We ran r2SCAN+rVV10 shifted to the HSE06 gap on hexagonal close-packed argon and found that its refractive index in the long-wavelength limit is 1.36, its electronic part of the relative permittivity (ε$_{el}$) is 1.86, its n(589 nm) is 1.37, its birefringence in the long-wavelength limit is 0.000, its optical anisotropy Δn (589 nm) is 0.000 and its Abbe number (ν$_{d}$) is 100. In the lab, Ar (Fm-3m) shows an electronic permittivity of 1.66. In the lab, Ar (solid, Fm-3m) shows a refractive index of 1.29 (at 488 nm, 60 K).